Na2MgZnAs2 (P-4m2, tetragonal), ε_biax = +2% in the (001) plane / r²SCAN / calculated bandgap 1.0 eV
cubic perovskite barium zirconate, initial symmetry P4mm / LDA (remark: doubtful: it includes the strain energy of another functional's geometry) / formation enthalpy -3.8 eV per atom; vs measured: formation enthalpy -1779.5 kJ/mol (298 K)
Ca2FeMoBi4 (P-4m2), at 6 GPa / PBE / magnetization M 0.3 μB/atom
Mg2CdPb (F-43m, cubic) / PET-OMat-S (machine-learned potential) (remark: without LO-TO splitting) / top zone-centre optical mode 171 1/cm
cubic gallium nitride, +0.75% uniaxial deformation along [111] / LDA / volume per atom 12 A^3/atom; vs measured: unstrained GaN (P63mc): volume 11.52 Å³/atom (diffraction)
PbSnO3 (lead metastannate) (Amm2, orthorhombic), ε_biax = +2.25% in the (010) plane / PBE / total energy per atom referenced to zero strain 9.206 meV atom⁻¹ / mean in-plane normal stress in the tension-positive convention 4.566 GPa
AlBAs2 (R3m, rhombohedral) / HSE06@PBE / calculated bandgap 1.2 eV
ordered Si1.5Ge1.5N4 (Pm, monoclinic), ε_biax = -2.4% in the (001) plane / PBE0@PBE / calculated bandgap 5.5 eV
TaNb3C4 (Cmmm), +2% biaxial strain in the (001) plane / MACE-MPA-0 (machine-learned potential) / volume per atom 12 A^3/atom
LiLaV2O7 (I-4m2, tetragonal), +1% uniaxial deformation along [110] / PBEsol (remark: doubtful: the gap is so narrow that the bands may be inverted) / electron effective mass 0.42 mₑ
ordered TiSi0.5Ge0.5 (Pmmm, orthorhombic) / PBE / calculated bandgap 0.0 eV
ZrNbN2 (P-6m2, hexagonal), ε_biax = +1.5% in the (0001) plane / PBE / relative change in the (0001) interplanar spacing -0.757 %
ordered Ge0.25Sn0.75O2 (P-4m2, tetragonal) / rigid-ion Morse (force field) / volume per atom 12 A^3/atom
Hg6S2Se3Te (P3m1, trigonal) / LDA / volume per atom 28 A^3/atom
Na3H6TaO7 (R3, rhombohedral), ε_biax = +0.8% in the (0001) plane / PET-MAD-S 1.6+D3(BJ) (machine-learned potential) / volume per atom 10 A^3/atom
MgSi2 (P-3m1, trigonal) / WC / formation enthalpy 0.0 eV per atom
WHfTe4 (P3m1, trigonal), at 6 gigapascals / LDA / D(E) averaged from about 0.2 eV below to about 0.2 eV above EF 0.357 states/eV per atom
Ir2Cu (I4/mcm), -2% biaxial strain in the (001) plane / PBE / D(E) averaged from about 0.2 eV below to about 0.2 eV above EF 1.533 states/eV per atom
TaCuS2 (P6_3mc, hexagonal), ε_biax = -1.5% in the (0001) plane / PBE / volume per atom 16 A^3/atom
ordered Hf0.5Ti0.5O2 (Pc, monoclinic) / WC (remark: doubtful: it includes the strain energy of another functional's geometry) / formation enthalpy -3.5 eV per atom; vs measured: HfTiO4 (orthorhombic alpha-PbO2 type, disordered, Pbcn): formation enthalpy -2034 kJ/mol (powder, 298 K, oxide-melt solution calorimetry with tabulated oxide enthalpies)
TiTaSnSe6 (P3m1), at 4 GPa / r²SCAN / D(E) averaged from about 0.2 eV below to about 0.2 eV above EF 0.291 states/eV per atom
ordered Mo0.75W0.25Te2 (Imm2, orthorhombic) / r2SCAN+rVV10 / volume per atom 26 A^3/atom
AlGa5N6 (P31m, trigonal) / PBE / calculated direct band gap 2.101 eV
Li2CaCoF7 (Ima2, orthorhombic) / PBE+U / magnetization M 0.0 μB/atom